Computed values

Within PBEsol, the (010) surface of alpha-V2O5 (space group Pmmn) (17.5 Å film) is found to have a calculated smallest direct gap of 1.532 eV. Experiment gives bulk V2O5 (Pmmn) a smallest direct gap of 2.3 eV (powder, diffuse reflectance).
The (110) surface of C (space group Fd-3m) (8.8 Å film, hydrogen-capped) was studied in PBE, where its calculated smallest direct gap equals 2.116 eV. In the lab, bulk C (diamond, Fd-3m) shows a smallest direct gap of 7.2 eV (298 K).
Within HSE06@PBE, a film with its surfaces parallel to the (112̄0) planes of BaSrO₂ (thickness ≈ 8 Å, indexed as {110} in the underlying cubic cell) is found to have a calculated smallest direct gap of 3.084 eV.
The (1 1 0) surface of CuInTe₂ (space group I4̄2d) (4.5 Å thick film) was studied in PBEsol, where its calculated smallest direct gap equals 0.914 eV. When bulk CuInTe2 (chalcopyrite, I-42d) is measured, the band gap is 0.95 eV (298 K).
Within HSE06, the (112̄0) surface of Ge₃Si (space group P3m1) (5.9 Å thick hydrogen-passivated film) is found to have a calculated smallest direct gap of 3.062 eV.
Within HSE06@PBE, anticotunnite Na₂S is found to have a calculated smallest direct gap of 3.244 eV.
Within r2SCAN+D3(BJ), rhombohedral WS₂ is found to have a calculated smallest direct gap of 1.977 eV. In the lab, WS2 (R3m) shows a smallest direct gap of 2.06 eV (3R, 77 K, A exciton transition energy, exciton binding not added).
Within HSE06, a 2D form of HfTiS₄ (space group P2/m) (layer count 3) is found to have a calculated smallest direct gap of 1.043 eV.
Within HSE06, Pb3SSeTe (space group P3m1) is found to have a calculated smallest direct gap of 1.033 eV.
The (0 1 0) surface of ScGaAlN₃ (space group Imm2) (6.6 Å thick film) was studied in LDA, where its calculated smallest direct gap equals 1.816 eV.
The (112̄0) surface of Ge₃C (space group P3m1) (7.2 Å thick film) was studied in PBEsol (remark: doubtful: the gap is so narrow that the bands may be crossed or inverted), where its calculated smallest direct gap equals 0.321 eV.
Within BLYP+D3, BaGa2As2 (space group P21/c) is found to have a calculated smallest direct gap of 1.462 eV.
Within r2SCAN, the (1 0 0) surface of KAgSb₂S₄ (space group C2) (13.6 Å thick film) is found to have a calculated smallest direct gap of 1.781 eV.
Within r2SCAN+D3(BJ), a 2D form of InTe (space group R3m) (1L) is found to have a calculated smallest direct gap of 2.048 eV. In the lab, InTe (P63/mmc) shows a band gap of 2.1 eV (film, 1 layer, scanning tunnelling spectroscopy).
Within PBE0@PBE, a sheet of gamma-InSe (space group R3m) (1 layer) is found to have a calculated smallest direct gap of 3.082 eV. In the lab, bulk InSe (rhombohedral, R3m) shows a smallest direct gap of 1.35 eV.
Within HSE06@PBE, the (11-20) surface of wurtzite ZnS (space group P63mc) (5.8 Å film) is found to have a calculated smallest direct gap of 3.922 eV. Experimentally, bulk ZnS (2H, P63mc) has a band gap of 3.91 eV (2 K, gap at Gamma).
Within HSE06@PBE, the (0 0 1) surface of CaC2-type BaO₂ (6.9 Å thick film) is found to have a calculated smallest direct gap of 4.246 eV.
The (1 0 0) surface of SnGe (space group Pmma) (6.5 Å thick hydrogen-passivated film) was studied in LDA, where its calculated smallest direct gap equals 1.160 eV.
Within PBEsol, SnGe₂Te₃ (space group Cm) is found to have a calculated smallest direct gap of 0.316 eV.
Within PBEsol, GaNbO4 (space group C2/m) is found to have a calculated smallest direct gap of 3.825 eV.
Within HSE06@PBE, a 2D form of InGaSSe (space group R3m) (layer count 2) is found to have a calculated smallest direct gap of 1.980 eV.
Within HSE06@PBE, the (1 0 0) surface of MgAs₂O₆ (space group P4₂/mnm) (8.9 Å thick film) is found to have a calculated smallest direct gap of 3.445 eV.
The (1 1 0) surface of GeS₂-II (7.9 Å thick film) was studied in HSE06@PBE, where its calculated smallest direct gap equals 3.047 eV.
Within PBEsol, the (0 1 0) surface of NaLiY₂Se₄ (space group C2/m) (6.1 Å thick film) is found to have a calculated smallest direct gap of 1.159 eV.
Within LAK, ZrSnS₄ (space group P2/m) is found to have a calculated smallest direct gap of 1.272 eV.
The (1 0 0) surface of BaTe₃ (space group P4̄2₁m) (11.9 Å thick film) was studied in HSE06, where its calculated smallest direct gap equals 1.564 eV.
The (112̄0) surface of InGaZnO₄ (space group R3m) (8.2 Å thick film) was studied in PBEsol, where its calculated smallest direct gap equals 1.517 eV. Measurements on bulk InGaZnO4 (R-3m) find a band gap of 3.5 eV (single crystal).
Within HSE06@PBE, the (1 0 0) surface of InGa₂PAs₂ (space group Imm2) (6.1 Å thick film) is found to have a calculated smallest direct gap of 1.524 eV.
The (0 1 0) surface of CdSbS₂Br (space group C2/m) (7.8 Å thick film) was studied in PBEsol, where its calculated smallest direct gap equals 1.830 eV.
The (101̄0) surface of H₄NF (space group P6₃mc) (3.8 Å thick film) was studied in r2SCAN+D3(BJ), where its calculated smallest direct gap equals 6.579 eV.
The (0001) surface of A-type Lu₂O₃ (space group P3̄m1) (17.2 Å thick film) was studied in HSE06@PBE, where its calculated smallest direct gap equals 5.668 eV. Measurements on bulk Lu2O3 (Ia-3) find a band gap of 5.5 eV (optical edge).
MgBe₂As₂ (space group P3̄m1) was studied in LAK, where its calculated smallest direct gap equals 3.079 eV.